DFT results

Formula; Symmetry; Case; experiment; Functional; Remark; Calculated band-gap energy [eV]
Cd3Sn3S4Se2; C2/m; -; -; PBEsol+D3; doubtful: the gap is so narrow that the bands may be crossed or inverted; 0.04
AgNiRhCl6; P-31m, No. 162; -; -; HSE06; -; 2.33
TaSiSe2; P63/mmc; -; -; HSE06; -; 0.00
SrAl2ZrO6; R32, No. 155; with the lattice vectors of BaAl2ZrO6; -; PBE0@PBE; -; 6.03
Sr2Ca2AsBiO; I4mm, No. 107; with the lattice vectors of Sr2Ca2SbBiO; -; r2SCAN; -; 1.36
Hf2Mn4Al3; P-3m1; no spin; -; LDA; -; 0.00
KMnVF6; P312, No. 149; (0001) plane strained biaxially by -3%; -; HLE16; -; 0.49
CaPb2Te3; C2/m, No. 12; -; -; MN12-SX; -; 2.06
paramontroseite vanadium(IV) oxide; Pnma, No. 62; -1% uniaxial deformation along [001]; unstrained VO2 (monoclinic M1, P21/c): band gap 0.6 eV; PBEsol; -; 0.00
Ga2PAs; Cm, No. 8; -; Ga2PAs (alloy, F-43m): band gap 2.0 eV (300 K); GW (G0W0 from r2SCAN); -; 2.00
LiRuSi2O6; R3, No. 146; -; -; HSE06; -; 2.12
GdCu2P2; I4/mmm, No. 139; -; -; HSE06; -; 0.00
carborundum (SiC); P3m1, No. 156; -; SiC (4H, P63mc): band gap 3.2 eV (indirect); SCAN0; -; 3.62
Ag12In3Sn; P4/mmm; -; -; LDA; -; 0.00
theta-Al2Cu; I4/mcm; -0.75% uniaxial strain along [100]; unstrained Al2Cu (Al2Cu type, I4/mcm): band gap 0 eV (a metal, no gap); r2SCAN; -; 0.00
ZnTiCl6; Fm-3m, No. 225; -; -; r2SCAN; -; 1.90
AgAuCl4; C2/m; -; -; GW (G0W0 from PBE); -; 2.57
GeSi5; C222, No. 21; (001) plane strained biaxially by +3%; -; evGW0@r2SCAN; -; 0.62
titanium (Ti); Cccm, No. 66; -; Ti (P63/mmc): band gap 0 eV (a metal, no gap); HSE06; -; 0.00
La2NiSnO6; P4/mmm, No. 123; external pressure of 6 GPa; -; r2SCAN; -; 0.30
AgS2TaO7; Cmcm, No. 63; -; -; evGW@r2SCAN; -; 5.35
Cs2CuAuI6; I4/mmm, No. 139; -; -; HSE06; doubtful: two programs disagree under PBEsol; 1.57
PtNi7; Cmmm, No. 65; -; -; TM; -; 0.00
C11H15AuCl2N2O2; P1, No. 1; -; -; PBEsol0; -; 3.41